Computed values

We ran r²SCAN on Rb3Ca2HgF9 (P-3m1) and found that its calculated electronic band gap is 4.34 eV.
We ran HSE06 on monoclinic C3H5N5O2 (C2/c, #15) and found that its calculated electronic band gap is 4.55 eV.
When YSc3Te6 (P21/m) is calculated with r²SCAN+rVV10, the calculated electronic band gap is 0.32 eV.
We ran r²SCAN+rVV10 on monoclinic C10H14S2 (C2/c, #15) and found that its calculated electronic band gap is 3.24 eV.
When monoclinic IrSn3S (iridium tin sulfide) (C2/c, #15) is calculated with r²SCAN, the calculated electronic band gap is 0.21 eV.
We ran HSE06 on triclinic PuHBr4 (P-1, #2) and found that its calculated electronic band gap is 3.01 eV.
We ran HSE06 on monoclinic Pb2HgO2F2 (C2/m, #12) and found that its calculated electronic band gap is 3.61 eV.
When La7Sn3C2 (Cmmm) is calculated with r²SCAN, the calculated electronic band gap is 0.00 eV.
We ran HSE06 on tetragonal SrPdBr4 (strontium palladium bromide) (I-4m2, #119) and found that its calculated electronic band gap is 2.19 eV.
We ran HSE06 on Li2MnS3 (C2/m) and found that its calculated electronic band gap is 1.11 eV.
We ran r²SCAN+rVV10 on monoclinic Ba6PTe2Br3 (C2/m, #12) and found that its calculated electronic band gap is 0.00 eV.
When monoclinic Au2Ga2SeS3 (C2, #5) is calculated with HSE06, the calculated electronic band gap is 2.22 eV.
We ran HSE06 on triclinic C15H14O5S (P-1, #2) and found that its calculated electronic band gap is 3.56 eV.
When MgCd2ZnO4 (Imma) is calculated with HSE06, the calculated electronic band gap is 1.92 eV.
We ran r²SCAN on monoclinic Zr4Se5S (C2/m, #12) and found that its calculated electronic band gap is 0.00 eV.
We ran HSE06 on ScVO4 (C2/m) and found that its calculated electronic band gap is 3.83 eV. Experiment gives ScVO4 (I41/amd) an optical gap of 3.49 eV (77 K, lowest band of the luminescence excitation spectrum).